First-principles data

TiZrO$_{4}$ (titanium zirconium oxide) (R$\bar{3}$m, rhombohedral), pressure: 6 GPa
functional: PBE
calculated VBM–CBM gap: 1.6 eV
measured: TiZrO4 (alloy, Pbcn) at ambient pressure: band gap 3.65 eV (diffuse reflectance at room temperature)

fergusonite LaNbO4 (C2/c)
functional: HSE06@PBE
calculated VBM–CBM gap: 5.6 eV
measured: band gap 4.35 eV (monoclinic fergusonite, powder, UV-vis diffuse reflectance)

InNbO4 (Pnna), on the lattice of BiNbO4
functional: PBEsol
calculated VBM–CBM gap: 1.7 eV

InGa3P4 (R3m)
functional: GW (G0W0@PBE)
calculated VBM–CBM gap: 1.7 eV

KI (potassium iodide) (P6$_{3}$/mmc, hexagonal), pressure: 1 GPa
functional: GW (G0W0@PBE)
calculated VBM–CBM gap: 5.9 eV
measured: KI (NaCl structure, Fm-3m) at ambient pressure: band gap 6.07 eV

NaLi$_{2}$CuTiSe$_{4}$ (P$\bar{4}$2m, tetragonal), (001) biaxial strain, ε = -3%
functional: HSE06
calculated VBM–CBM gap: 2.6 eV

CuCl$_{2}$ (copper dichloride), 2D form, biaxial strain ε$_{∥}$ = +2%
functional: PBE
remark: doubtful
calculated VBM–CBM gap: 0.3 eV

anti-NiAs-type niobium(III) nitride, pressure: 5 GPa
functional: PBE
calculated VBM–CBM gap: 0.0 eV
measured: NbN (phase not stated) at ambient pressure: band gap 0 eV (a metal, no gap)

AuAg2Cd (Fm-3m)
functional: RPBE
calculated VBM–CBM gap: 0.0 eV

Al4P3As (Cm), +1.2% biaxial strain in the (001) plane
functional: GW (G0W0@PBE)
calculated VBM–CBM gap: 2.1 eV

RbCdSb (P4/nmm), +2.4% biaxial strain in the (001) plane, other dimensions held
functional: r2SCAN
calculated VBM–CBM gap: 0.0 eV

CsAlSiO4 (Pna21)
functional: RPBE
calculated VBM–CBM gap: 5.0 eV